First-principles data

| crystal | symmetry | lab value | method | Reuss-averaged bulk modulus B_R at 300 K (ML potential) [GPa] |
|---|---|---|---|---|
| Ni2Mn3O8 | C2/m, no. 12 | - | a learned potential, Reuss's bound at 300 K, on a structure that the potential relaxed and DFT didn't | 138.4 |
| YS | Fm-3m, no. 225 | bulk modulus = 93 GPa | a learned potential, Reuss's bound at 300 K, on a structure that the potential relaxed and DFT didn't | 104.3 |
| Ti5CN4 | R-3m, no. 166 | - | a learned potential, Reuss's bound at 300 K, on a structure that the potential relaxed and DFT didn't | 282.2 |
| MgZnSn2As4 | I-4, no. 82 | - | a learned potential, Reuss's bound at 300 K, on a structure that the potential relaxed and DFT didn't | 59.8 |
| Hf4TaN4 | I4/m, no. 87 | - | a learned potential, Reuss's bound at 300 K, on a structure that the potential relaxed and DFT didn't | 258.2 |
| CaAl2Si6O16 | P1, no. 1 | - | a learned potential, Reuss's bound at 300 K, on a structure that the potential relaxed and DFT didn't | 62.0 |
| Ga2O3 | C2/m, no. 12 | Ga2O3 (β, C2/m): bulk modulus = 185 GPa (298 K, Voigt average of measured single-crystal stiffnesses) | a learned potential, Reuss's bound at 300 K, on a structure that the potential relaxed and DFT didn't | 184.4 |
| GaTi3N2 | P63/mmc, no. 194 | - | a learned potential, Reuss's bound at 300 K, on a structure that the potential relaxed and DFT didn't | 186.6 |
| ilmenite-type MgTiO3 | - | bulk modulus = 161 GPa (single crystal, high-pressure single-crystal X-ray diffraction) | a learned potential, Reuss's bound at 300 K, on a structure that the potential relaxed and DFT didn't | 172.4 |
| Ba2ZnTeO6 | Fm-3m, no. 225 | Ba2ZnTeO6 (12-layer polytype, R-3m): bulk modulus = 108 GPa (powder, synchrotron X-ray diffraction in a diamond anvil cell with neon) | a learned potential, Reuss's bound at 300 K, on a structure that the potential relaxed and DFT didn't | 133.7 |
| Ca2RhPtP2 | Pmc21, no. 26 | - | a learned potential, Reuss's bound at 300 K, on a structure that the potential relaxed and DFT didn't | 91.3 |
| ScTi4S8 | R-3m, no. 166 | - | a learned potential, Reuss's bound at 300 K, on a structure that the potential relaxed and DFT didn't | 65.5 |
| rock-salt YSe | - | bulk modulus = 82 GPa | a learned potential, Reuss's bound at 300 K, on a structure that the potential relaxed and DFT didn't | 86.7 |